First-principles data

* As2SSe2 in #166: r²SCAN+D3(BJ) volume 22.0 Å³/atom
* MnSiO3 in R-3, +0.8% biaxial strain in the (0001) plane: hybrid DFT (HSE06) volume 9.6 Å³/atom [measured: unstrained MnSiO3 (P-1): volume = 11.60 Å³/atom (diffraction)]
* Ge2BiGaTe5 in #8: DFT-PBEsol volume 30.2 Å³/atom
* Al3BN3P in P3m1: PET-OMat-S (machine-learned potential) volume 11.1 Å³/atom
* Na2CaHfTe4 in P2/m, at 8 GPa: rev-vdW-DF2 volume 25.3 Å³/atom
* LiCdAlTe3 in Cm: DFT-PBEsol volume 30.8 Å³/atom
* intermetallic CoRhPt4Al6 in #139: rev-vdW-DF2 volume 14.0 Å³/atom
* rock-salt ScN in #225, -3% isotropic strain within the (110) plane: LAK volume 11.2 Å³/atom [measured: unstrained ScN (Fm-3m): volume = 10.94 Å³/atom (diffraction)]
* LaZnSbN in #160: MACE-MPA-0 (machine-learned potential) volume 23.4 Å³/atom
* ordered Al2Se1.5S1.5 in #1: DFT-PBEsol volume 23.0 Å³/atom
* Hf2WB2 in P4/mbm: revTPSS volume 13.1 Å³/atom
* 8H-ZnS in P63mc: Stillinger-Weber (force field) volume 19.7 Å³/atom [measured: volume = 19.71 Å³/atom (8-layer polytype, diffraction)]